Calculated properties

r2SCAN predicts that Au5AsS4 [P-1] has a formation enthalpy of 0.02 eV per atom.
r2SCAN gives TiPd₂ [I4/mmm] (at 10 GPa) a V/N of 14.5 Å^3/atom.
PET-OMat-S (machine-learned potential) gives PtNi₇Si₈ [Cm] an incompressibility of 166 GPa.
HSE06 gives Cu4Cd2HfSnS8 [Amm2] (+0.8% uniaxial strain along [100]) a calculated direct gap Eg,dir of 1.680 eV, a strain-induced change in total energy of 0.242 meV atom⁻¹ and a uniaxial tensile stress (negative in compression) of 0.558 GPa.
PET-OMat-S (machine-learned potential) predicts that ordered Mg₀.₂Cd₀.₄Hg₀.₄Te [Imm2] (ε_biax = +3% in the (001) plane) has a strain-induced change in total energy of 7.059 meV atom⁻¹ and an average in-plane stress (tensile positive) of 0.993 GPa.
LDA predicts that Sc₂In₂N₃F₃ [C2] has a calculated electronic band gap of 1.66 eV.
PBEsol predicts that MoAg₄ [I4/m] has a V/N of 16.5 Å^3/atom.
PET-OMat-S+D3(BJ) (machine-learned potential) predicts that CaPb₂O₅ [C2/c] has a V/N of 15.6 Å^3/atom.
OFR2 gives TiCo₂PdSi₄ [Pm] a density of electronic states g(E) within roughly 0.2 eV on either side of the Fermi level of 0.462 states/eV per atom.
PBEsol predicts that Lu₄FeMg₃ [P4/mmm] has an incompressibility of 55 GPa.
r2SCAN+SOC gives ordered Ta₀.₅Nb₀.₅NiSi [Pmn2₁] (at 4 GPa) a density of electronic states g(E) within roughly 0.4 eV on either side of the Fermi level of 0.555 states/eV per atom.
r2SCAN gives paramontroseite VO₂ a density of electronic states g(E) within roughly 0.4 eV on either side of the Fermi level of 0.415 states/eV per atom, a spin polarization around the Fermi energy of 99.93 % and a largest on-site spin moment of 0.848 μ_B.
rSCAN predicts that IrCoIn₂ [P4/mmm] has a calculated electronic band gap of 0.00 eV.
WC predicts that Cu₅Si [P6̄2m] has a density of electronic states g(E) within roughly 0.2 eV on either side of the Fermi level of 0.315 states/eV per atom.
LDA gives Cs₂HfBr₅I [I4mm] a direction-averaged hole mass mh (harmonic mean) of 0.805 m0.
MACE-MPA-0 (machine-learned potential) predicts that Ca₂IrZnO₆ [R3] has a Voigt–Reuss–Hill shear modulus of 32.74 GPa, a VRH-averaged elastic modulus E of 88.84 GPa, a C11 of 199.0 GPa, a C12 of 119.3 GPa, a C13 of 74.04 GPa and a C33 of 97.51 GPa.
OFR2 predicts that TaSn3S8 [P-3m1] (-1.5% biaxial strain in the (0001) plane) has a density of electronic states g(E) within roughly 0.4 eV on either side of the Fermi level of 0.167 states/eV per atom.
HSE12s gives PtSi₄ [Ccce] (at 2.5 GPa) a calculated electronic band gap of 0.00 eV.
rVV10 predicts that C₁₂H₃₆Cl₁₂O₆S₆Tc₃ [P1̄] has a largest on-site spin moment of 2.164 μ_B.
LDA gives CCl₃F₃Si [C2/m] (remark: doubtful: it includes the strain energy of another functional's geometry) a formation enthalpy of -1.57 eV per atom.
PBEsol predicts that UFeGa5 [I4/mmm] has a V/N of 16.7 Å^3/atom.
PBEsol gives Ca₂LiZn₃Al₄ [P4̄m2] a V/N of 19.2 Å^3/atom.
HSE06 gives Ta2Pt [I4/mmm] a calculated electronic band gap of 0.00 eV.
HSE06 gives Cd₃BeSe₄ [R3m] a calculated direct gap Eg,dir of 1.790 eV, a direction-averaged hole mass mh (harmonic mean) of 0.316 m0, a Voigt–Reuss–Hill shear modulus of 16.98 GPa, a VRH-averaged elastic modulus E of 46.08 GPa, a C11 of 71.55 GPa and a C12 of 41.74 GPa.
HSE06 predicts that ordered Ti₀.₀₆₂₅Zr₀.₉₃₇₅ [Pm3̄m] has a density of electronic states g(E) within roughly 0.4 eV on either side of the Fermi level of 1.551 states/eV per atom.
vdW-DF-cx predicts that Hf₂Co₆C [Fm3̄m] has a density of electronic states g(E) within roughly 0.2 eV on either side of the Fermi level of 0.748 states/eV per atom, a spin polarization around the Fermi energy of -7.79 % and a largest on-site spin moment of 0.247 μ_B.
r2SCAN+D3(BJ) predicts that C18H10Cl2O2S2 [P-1] (at 4 GPa) (remark: doubtful) has a direction-averaged hole mass mh (harmonic mean) of 2.755 m0.
SevenNet-l3i5 (machine-learned potential) gives Ba2SrIrS6 [Fm-3m] (remark: without LO-TO splitting) a highest optical phonon frequency at Γ of 401 cm-1.
r2SCAN gives MgLi₂SiS₄ [I4̄2m] an electron effective mass m* of 0.52 m0.
PBEsol gives KH2PO4 [Fdd2] a formation enthalpy of -1.95 eV per atom. Experiment gives KH2PO4 (I-42d) a formation enthalpy of -1568 kJ/mol (298.15 K, National Bureau of Standards evaluation).
BEEF-vdW gives TaSnSSe₃ [P3m1] a calculated electronic band gap of 0.00 eV.
PBEsol predicts that UGeSe [I4/mmm] has a density of electronic states g(E) within roughly 0.2 eV on either side of the Fermi level of 1.745 states/eV per atom, a spin polarization around the Fermi energy of 71.58 % and a largest on-site spin moment of 1.623 μ_B. When UGeSe (I4/mmm) is measured, the ordered moment is 0.3 μB (UGeTe type, for U).